Simulation summary

| formula | space group | case | theory | remark | result | experimental value |
|---|---|---|---|---|---|---|
| In3Al3Sb2As4 | P3m1 | at 3 GPa | HSE06 | - | volume 27 Å³/atom | - |
| CdTi5 | P-6m2 | at 10 GPa | LAK | - | volume 17 Å³/atom | - |
| SrSnS3 | R-3c | - | PBEsol+D3 | - | volume 24 Å³/atom | - |
| SrNiAgSi2 | F222 | - | LDA (VWN) | - | density of states within about 0.4 eV of the Fermi level 0.562 states/eV per atom | - |
| MoAl7 | P2/m | - | EAM (force field) | without LO-TO splitting | highest zone-center phonon 296 cm-1 | - |
| CoPtNi | Imm2 | - | r2SCAN | - | formation energy -0.1 eV/atom | - |
| Sc6In3PN2 | C2/m | - | HISS | - | density of states within about 0.4 eV of the Fermi level 0.306 states/eV per atom; highest zone-centre vibration of the computed cell 461.6 cm⁻¹; energy of mixing from Sc2InN and Sc2InP in the R-3m structure 34.05 meV/atom | - |
| CsYS2 | R-3m | at the lattice parameters of CsLaS2 | DD-RSH-CAM | - | computed smallest direct gap 4.367 eV | - |
| Sr2Ag3In | Cm | at the lattice parameters of Ba2Ag3In | r2SCAN | - | density of states within about 0.2 eV of the Fermi level 0.561 states/eV per atom; Drude plasma energy (mean over directions) 3.107 eV; resistivity times mean free path, ρλ (mean over directions) 23.43 10⁻¹⁶ Ω m² | - |
| TaPd2 | Cmcm | - | PBEsol | - | formation energy -0.5 eV/atom | - |
| Bi2Te2Se | Immm | - | MACE-MPA-0 (machine-learned potential) | - | lowest optical phonon at the zone centre (negative if imaginary) -46.18 cm⁻¹ | - |
| fluorite-type cobalt disilicide | Fm-3m | - | r2SCAN | - | longitudinal speed of sound in a polycrystal 7.867 km/s; transverse speed of sound in a polycrystal 4.117 km/s; elastic Debye temperature 590.8 K | Debye temperature = 520 K (calorimetric, low-temperature specific heat) |
| Ga5P4Sb | R3m | - | GW (G₀W₀@r²SCAN) | - | computed band gap 0.8 eV | - |
| CdHgZn2Te2Se2 | P2 | - | HSE06 | - | volume 29 Å³/atom | - |
| Ti2ZnGe3 | Amm2 | (100) in-plane biaxial strain of +2%, no out-of-plane cell relaxation | HSE06 | - | density of states within about 0.2 eV of the Fermi level 0.398 states/eV per atom; energy relative to the unstrained cell 9.960 meV/atom; mean in-plane stress, positive in tension 4.869 GPa | - |
| indium gallium zinc oxide (InGaZnO4) | R3m | -1% uniaxial strain parallel to [0001] | r²SCAN+D4 | - | energy relative to the unstrained cell 0.702 meV/atom; uniaxial stress, positive in tension -1.932 GPa | - |
| ScSbSe3 | P21/m | +1% uniaxial strain parallel to [100] | DD-RSH-CAM | - | computed band gap 1.2 eV | - |
| MgTl2SiTe4 | I-42m | -1.5% uniaxial strain parallel to [100] | HSE06 | - | computed smallest direct gap 1.146 eV; energy relative to the unstrained cell 0.567 meV/atom; uniaxial stress, positive in tension -0.380 GPa | - |
| TlMgAlCl6 | P312 | - | PBEsol | - | formation energy -1.6 eV/atom | - |
| LaAuGa3 | I4mm | at the lattice parameters of LaNiGa3 | PBEsol | - | density of states within about 0.2 eV of the Fermi level 0.257 states/eV per atom; Drude plasma energy (mean over directions) 4.422 eV; Drude plasma energy (in the basal plane) 4.459 eV; Drude plasma energy (along c) 4.347 eV; resistivity times mean free path, ρλ (mean over directions) 19.90 10⁻¹⁶ Ω m²; resistivity times mean free path, ρλ (in the basal plane) 19.48 10⁻¹⁶ Ω m² | - |
| TiTaPtAl5 | Pmm2 | - | PBEsol | - | resistivity at 300 K 27 μΩ cm | - |
| CsC | P-62m | - | r2SCAN | - | computed band gap 3.3 eV | - |
| InAl3N3Sb | Pm | - | r2SCAN | - | density of states within about 0.2 eV of the Fermi level 0.176 states/eV per atom | - |
| SrZn2P | I-4m2 | - | PBEsol | - | lowest optical phonon at the zone centre (negative if imaginary) 99.94 cm⁻¹ | - |
| Zr3Pt2PdZn3 | P-62m | - | r²SCAN+SOC | - | formation energy -0.8 eV/atom | - |
| PdCu4Sb | F-43m | - | SCAN | - | formation energy 0.0 eV/atom | - |
| YSc2Al2N5 | Cm | - | PBEsol | - | volume 11 Å³/atom | - |
| AgSbS | Pmn21 | - | LDA | without LO-TO splitting | highest zone-center phonon 309 cm-1 | - |
| Au2LiZn4 | R-3m | - | PBEsol | - | resistivity at 300 K 9 μΩ cm | - |
| Ti2C | P42/mnm | - | PBEsol | - | resistivity times mean free path, ρλ (along c) 9.189 10⁻¹⁶ Ω m² | - |
| RbAg3Te2 | P-3m1 | -0.8% biaxial strain in the (0001) plane | MACE-MPA-0 (machine-learned potential) | doubtful: it relaxed to a cell whose proportions differ from the given one's by over 8% | energy relative to the unstrained cell 0.335 meV/atom; mean in-plane stress, positive in tension -0.177 GPa | - |
| mercury(II) telluride (HgTe) | F-43m | - | r2SCAN | - | volume 36 Å³/atom | volume = 33.50 Å³/atom (diffraction) |